{"formula": "Pb3ZrTi2O9", "sg": "Cmm2, No. 35", "case": "external pressure of 7.5 GPa", "xc": "PBE", "V/N [Å3/atom]": 13}
{"formula": "Ca2NBr", "sg": "R-3m, No. 166", "case": "(0001) plane strained biaxially by +1.5%", "xc": "LDA", "V/N [Å3/atom]": 20}
{"formula": "ordered AuAl1.25Ga0.75", "sg": "P-42m, No. 111", "case": "P-42m atomic arrangement with 42% mixed pairs", "xc": "PBE", "V/N [Å3/atom]": 19}
{"formula": "Nb3W3Zn4", "sg": "Amm2, No. 38", "case": "(010) plane strained biaxially by -2.4%", "xc": "PET-OMat-S (machine-learned potential)", "V/N [Å3/atom]": 15}
{"formula": "Sc2TaNbO8", "sg": "P2", "case": "-0.75% uniaxial strain along [001]", "xc": "SevenNet-0 (machine-learned potential)", "V/N [Å3/atom]": 12}
{"formula": "FeIr6Au", "sg": "P4/mmm, No. 123", "xc": "PBE", "V/N [Å3/atom]": 15}
{"formula": "Fe5Pt3Ni4", "sg": "Pm, No. 6", "case": "(001) plane strained biaxially by -1.2%", "xc": "EAM (force field)", "V/N [Å3/atom]": 12}
{"formula": "ordered In1.25Ga0.75O3", "sg": "P1, No. 1", "case": "(001) plane strained biaxially by +2%", "xc": "PBE", "V/N [Å3/atom]": 12}
{"formula": "Sc2O3", "sg": "P-3m1", "xc": "rigid-ion Morse (force field)", "V/N [Å3/atom]": 12, "measured": "Sc2O3 (Ia-3): volume 11.89 Å³/atom (296 K, diffraction)"}
{"formula": "MgO", "sg": "P42/mnm, No. 136", "xc": "CHGNet 0.3.0 (machine-learned potential)", "V/N [Å3/atom]": 13, "measured": "MgO (Fm-3m): volume 9.34 Å³/atom (diffraction)"}
{"formula": "luzonite-type In0.75Ga0.25As", "sg": "P-43m, No. 215", "xc": "PBE", "V/N [Å3/atom]": 28}
{"formula": "Bi6Te5Se", "sg": "P3m1, No. 156", "case": "(0001) plane strained biaxially by -3%", "xc": "GFN1-xTB (tight binding)", "V/N [Å3/atom]": 30}
{"formula": "Ta2O5", "sg": "Pmm2, No. 25", "case": "uniaxially strained by -0.5% along [001]", "xc": "r2SCAN", "V/N [Å3/atom]": 12, "measured": "unstrained Ta2O5 (Pmmm): volume 12.73 Å³/atom (diffraction)"}
{"formula": "W4MoN5", "sg": "P-6m2", "case": "-0.8% biaxial strain in the (0001) plane", "xc": "PBEsol", "V/N [Å3/atom]": 10}
{"formula": "WCrSb2", "sg": "P-6m2", "xc": "PBE", "remark": "not the ground state", "V/N [Å3/atom]": 20}
{"formula": "HfSnO4", "sg": "P4/mmm, No. 123", "case": "external pressure of 12 GPa", "xc": "PET-OMat-S+D3(BJ) (machine-learned potential)", "V/N [Å3/atom]": 10}
{"formula": "SrZrO3", "sg": "Pm-3m, No. 221", "case": "external pressure of 5 GPa", "xc": "PBE", "V/N [Å3/atom]": 14, "measured": "SrZrO3 (Pnma) at ambient pressure: volume 13.79 Å³/atom (diffraction)"}
{"formula": "TiSiO4", "sg": "P2", "case": "+1.5% uniaxial strain along [001]", "xc": "r2SCAN+D3(BJ)", "V/N [Å3/atom]": 15}
{"formula": "SrPbSn2O6", "sg": "I-42m", "case": "-1% uniaxial strain along [110]", "xc": "PBE", "V/N [Å3/atom]": 14}
{"formula": "LiH", "sg": "Fm-3m", "case": "-1.6% uniaxial strain along [111]", "xc": "PBEsol+D3(BJ)", "V/N [Å3/atom]": 7, "measured": "unstrained LiH (Fm-3m): volume 8.45 Å³/atom (diffraction)"}
{"formula": "KBSi2O6", "sg": "P212121", "case": "at 3 GPa", "xc": "PET-OMAD-S+D3(BJ) (machine-learned potential)", "V/N [Å3/atom]": 11, "measured": "KBSi2O6 (P212121) at ambient pressure: volume 12.23 Å³/atom (diffraction)"}
{"formula": "LiIr", "sg": "P-6m2, No. 187", "xc": "PBEsol", "V/N [Å3/atom]": 13, "measured": "volume 13.36 Å³/atom (diffraction)"}
{"formula": "ordered ZrS1.5Te0.5", "sg": "R-3m, No. 166", "xc": "SevenNet-l3i5 (machine-learned potential)", "V/N [Å3/atom]": 26}
{"formula": "CsLiSnN2", "sg": "P-4m2, No. 115", "case": "(001) plane strained biaxially by +1%", "xc": "PBEsol", "V/N [Å3/atom]": 19}
{"formula": "MgZnSnO4", "sg": "Imma, No. 74", "case": "(001) plane strained biaxially by +1.6%", "xc": "SevenNet-l3i5 (machine-learned potential)", "V/N [Å3/atom]": 12}
{"formula": "ordered Hf0.75Zr0.25S2", "sg": "P-42m, No. 111", "xc": "AM05", "V/N [Å3/atom]": 20}
{"formula": "ordered Ga0.5Al0.5N", "sg": "P3m1, No. 156", "case": "(0001) plane strained biaxially by +1%", "xc": "PET-MAD-S 1.6 (machine-learned potential)", "V/N [Å3/atom]": 11}
{"formula": "PbCd5S2Se4", "sg": "Cm, No. 8", "case": "uniaxially strained by +1.5% along [010]", "xc": "MACE-MPA-0 (machine-learned potential)", "V/N [Å3/atom]": 31}
{"formula": "InGa5N6", "sg": "Cm, No. 8", "case": "(001) plane strained biaxially by -0.5%", "xc": "SevenNet-l3i5 (machine-learned potential)", "V/N [Å3/atom]": 12}
{"formula": "Ag3Ni", "sg": "Pm-3m", "xc": "EAM (force field)", "V/N [Å3/atom]": 16}
{"formula": "ferroelectric LiTaO3", "xc": "PET-OMAD-S+D3(BJ) (machine-learned potential)", "V/N [Å3/atom]": 10, "measured": "volume 10.57 Å³/atom (293 K, diffraction)"}
{"formula": "HfNbCN", "sg": "R3m, No. 160", "xc": "PBEsol", "V/N [Å3/atom]": 11}